First-principles data

TaNbP₂ (No. 44) was studied in PET-MAD-S 1.6 (machine-learned potential) (remark: without LO-TO splitting), where its ω_max(Γ) equals 367 1/cm.
Within r2SCAN meta-GGA, CsCu₂Br₃ (No. 63) is found to have an average volume per atom of 29.4 Å³/atom. As measured, CsCu2Br3 (Cmcm) has a volume of 29.52 Å³/atom (diffraction).
Li2ScTaIr4 (R-3m) was studied in MACE-MPA-0 (machine-learned potential), where its formation energy equals -0.57 eV per atom.
Mg₂PdZn (No. 123) (uniaxial strain ∥ [001]: +1%, transverse dimensions constant) was studied in revTPSS, where its average DOS within approximately ±0.2 eV of the Fermi level equals 0.307 states/eV per atom.
Within HSE06 hybrid DFT, wurtzite GaAs (P63mc) is found to have a calculated bandgap energy of 0.75 eV. Measurements on GaAs (phase not stated) find a band gap of 1.4 eV (n+ layer, rounded value).
cubic MgPb₂TeO₆ (biaxially strained by +1% in the (001) plane, cell otherwise fixed) was studied in DFT (PBE), where its elastic strain energy equals 1.920 meV per atom and its average in-plane normal stress (+ tensile, − compressive) equals 2.648 GPa.
GeHfO₄ (No. 65) (-0.8% axial strain in the [001] direction) was studied in DFT (PBE) (remark: without LO-TO splitting), where its ω_max(Γ) equals 785 1/cm.
Within MACE-MPA-0 (machine-learned potential), NiO (Fm-3m) (on the lattice of MnO) (remark: without LO-TO splitting) is found to have an ω_max(Γ) of 176 1/cm. Experimentally, NiO (Fm-3m) has a highest zone-centre phonon of 399 cm⁻¹ (at room temperature, by infrared reflectivity, on a single crystal).